Mn4AgAsTe3 in Pmm2
functional: HSE06
calculated band gap: 0.76 eV

GaCuNi6 in P4/mmm
functional: r²SCAN
calculated band gap: 0.00 eV

P3NO9 in Cc
functional: GW (G₀W₀@r2SCAN)
calculated band gap: 5.50 eV

BeNa2SiO4 in I-4
functional: HSE06
calculated band gap: 6.71 eV

Mn2F3 in F-43m
functional: HSE06
calculated band gap: 3.51 eV

BeFeS4C4N4 in P2/m
functional: r2SCAN+rVV10
calculated band gap: 1.24 eV

Sc3MoN4 in C2
functional: HSE06
calculated band gap: 0.78 eV

Na2BaSiO4 in P21/m
functional: HSE06
calculated band gap: 5.31 eV

AlRuO3 in P-1
functional: r²SCAN
calculated band gap: 0.16 eV

SrC2 in C2/m
functional: HSE06
calculated band gap: 3.68 eV

SnP2S6 in R3
functional: HSE06
calculated band gap: 2.15 eV
lab value: band gap = 2.3 eV (layered rhombohedral R3, single crystal, UV-Vis-NIR transmission)

CsK2LiGe4 in Pnma
functional: HSEsol
calculated band gap: 1.83 eV